Computed values

We ran DFT-PBEsol on neodymium orthoferrite (Pm-3m) (at a pressure of 20 GPa) (remark: not the ground state) and found that its volume per atom is 9.8 Å^3/atom. In the lab, NdFeO3 (Pnma) at ambient pressure shows a volume of 11.82 Å³/atom (293 K, diffraction).
When NbReS2Se2 (P3m1) is calculated with DFT (LDA), the volume per atom is 18.4 Å^3/atom.
We ran PET-OMat-S (machine-learned potential) on Al2AsP (P3m1) (+1.5% [11-20] uniaxial strain) and found that its volume per atom is 22.3 Å^3/atom.
When Ba3NNa (P63/mmc) is calculated with DFT-r2SCAN, the volume per atom is 43.6 Å^3/atom.
When tungsten ditelluride (Pmn21) is calculated with PBE+D3(BJ), the volume per atom is 24.7 Å^3/atom.
We ran MACE-MPA-0+D3(BJ) (machine-learned potential) on GaAl2As2Sb (Cm) and found that its volume per atom is 24.6 Å^3/atom.
When LiCuO (I4/mmm) is calculated with LDA+U, the volume per atom is 10.8 Å^3/atom. When it is measured, the volume is 11.50 Å³/atom (diffraction).
When BeCdClN (P3m1) (at a pressure of 5 GPa) is calculated with PET-OMAD-S (machine-learned potential), the volume per atom is 15.7 Å^3/atom.